First-principles data

* Pd2In3 (P-3m1), -1% uniaxial strain along [11-20]: HISS computed VBM–CBM gap 0.00 eV
* NbAuB (P-62m): HISS computed VBM–CBM gap 0.00 eV
* HfNb2Mo (Immm): HSE06 computed VBM–CBM gap 0.00 eV
* WSSe (P-3m1): GW (G0W0 from HSE06) computed VBM–CBM gap 1.42 eV [experiment: WSSe (P3m1): optical gap = 1.89 eV (film, 1 layer, 4 K, reflectance contrast and photoluminescence)]
* CsKAs2O4 (C2): HSE06 computed VBM–CBM gap 3.90 eV
* CaGeF6 (Fm-3m): LDA computed VBM–CBM gap 6.28 eV
* chalcopyrite BeSiN2, at 10 GPa: DSH computed VBM–CBM gap 5.73 eV
* MgTi2Rh3 (P4/mmm): HSE06 computed VBM–CBM gap 0.00 eV
* Sc3ZrSn2 (P-4m2): r2SCAN computed VBM–CBM gap 0.00 eV
* Cs2AuBr (R3m): r2SCAN computed VBM–CBM gap 3.19 eV
* AlB2-type NbB2 (P6/mmm): MN15-L computed VBM–CBM gap 0.00 eV [experiment: band gap = 0 eV (AlB2 type, a metal, no gap)]
* Cs2PtP2 (Cmcm): WC computed VBM–CBM gap 0.88 eV
* Mo3Al (Immm): HSE06 computed VBM–CBM gap 0.00 eV [experiment: Mo3Al (A15, Pm-3n): band gap = 0 eV (a metal, no gap)]
* BeCdGe2As4 (I-4), +2% uniaxial strain along [001]: PBEsol computed VBM–CBM gap 0.25 eV
* Rb3SbTe3 (R3m), on the lattice of Cs3SbTe3: GW (G0W0 from r²SCAN) computed VBM–CBM gap 2.40 eV
* Lu3GeSe2 (Immm): r2SCAN computed VBM–CBM gap 0.00 eV
* AgIn3P2Te2 (P-4m2): HISS+SOC computed VBM–CBM gap 0.96 eV
* Cu4Ni2Sn3Sb3 (R32), +3% biaxial strain in the (11-20) plane, other dimensions held: HSE06 computed VBM–CBM gap 0.00 eV
* Ge3Sn2Se4Te (R3m): HSE06 computed VBM–CBM gap 0.51 eV
* K3Ga3S3Te2Se (P31m), on the lattice of Tl3Ga3S3Te2Se: HSEsol+SOC (remark: doubtful: a control may not isolate what it is meant to, or may not be quite as described) computed VBM–CBM gap 0.75 eV
* cubic RuTe2, at 1 GPa: LAK computed VBM–CBM gap 0.57 eV [experiment: RuTe2 (Pa-3) at ambient pressure: band gap = 0.39 eV (single crystal, optical absorption)]
* Na3In3Se4S2 (C2/m): DD-r²SCANH computed VBM–CBM gap 2.75 eV
* Al2PAs (P3m1): PBEsol computed VBM–CBM gap 1.60 eV
* ilmenite-type ZnGeO3, +3% biaxial strain in the (11-20) plane: LDA (VWN) computed VBM–CBM gap 2.18 eV